Simulation summary

formula & space group & system & theory & computed band gap [eV] & lab value \\
\hline
cubic Al₄As₃N & Pm3̄m & at the lattice parameters of Ga₄As₃N & PBEsol & 0.00 & - \\
kesterite Cu₂ZnSnSe₄ & - & uniaxial strain ε = -2% along [100] & HSE06 & 0.77 & unstrained Cu2ZnSnSe4 (tetragonal (kesterite or stannite), I-4): band gap 0.93 eV (300 K, spectroscopic ellipsometry) \\